Compound, Symmetry, Case, Method, Remark, Result, measured
RuTi, R-3m, -, GGA-PBEsol, -, lattice parameter along the a axis 4.304 angstrom; unit cell dimension c 5.277 angstrom; calculated density 8.764 g/cm³; nearest-neighbor distance averaged over all atoms 2.636 angstrom; mean Ti–neighbor distance (8 nearest neighbors) 2.637 angstrom, -
RbTiPBr2, P-6m2, "neutral Br-on-P antisite, 35-atom cell", r²SCAN, -, density of states N(E) averaged over approximately E_F ± 0.4 eV 0.222 states/eV per atom, -
BiMnK, "P4/nmm, tetragonal", -, GGA-PBEsol, -, highest spin magnetic moment among all atomic sites 3.855 Bohr magnetons, "ordered moment 4.5 μB (for Mn, give or take 0.1, at 8.5 K, by neutron diffraction, on a powder)"
TiNbRu4Al2, R-3m, "(10-10) surface, 3.8 Å film", GGA-PBE, -, nearest-neighbor distance averaged over all atoms 2.467 angstrom; vertical distance between the film's topmost and bottommost nuclei 2.617 angstrom; separation of the closest pair of atoms 2.242 angstrom, -
ordered W₀.₅Mo₀.₅Se₂, "P6̄m2, hexagonal", -, vdW-DF-cx, -, calculated widest DOS gap near the Fermi level E_F 0.791 eV; calculated HOMO-LUMO gap 0.791 eV, "W0.5Mo0.5Se2 (monolayer, P63/mmc): optical gap 1.65 eV (monolayer, 12 K, photoluminescence)"
AlNaSi(100) surface, "P4/nmm, tetragonal", 12.3 Å thick film, PET-MAD-S 1.6 (machine-learned potential), -, E_surf 0.7 J/m², -
orthorhombic CuSrO₂(001) surface, -, 6.0 Å thick film, GGA-PBE, -, calculated band-gap energy 0.0 eV, "bulk CuSrO2 (Cmcm): band gap 1.42 eV (single crystal, 300 K, polarized absorption)"
beta-Sn3N4, P63/m, "(0001) surface, 5.2 Å film", GGA-PBE, -, E_surf 1.6 J/m², -
rock-salt lead telluride, -, "substitutional phosphorus impurity at the tellurium site (P_Te), on 1 of 16 sublattice sites", revTPSS, doubtful: it includes the strain energy of another functional's geometry, energy of substitution 1.6 eV, -
CoNi2Cu, Pmm2, "(110) surface, 6.0 Å film", GGA-PBEsol, -, magnetic moment 0.7 μB per atom, -
NiCo(101̄0) surface, "R3̄m, rhombohedral", 4.9 Å thick film, GGA-PBEsol, -, E_surf 2.8 J/m², -
TiSi, Cmmm, -, LDA, -, density of states N(E) averaged over approximately E_F ± 0.2 eV 0.523 states/eV per atom, -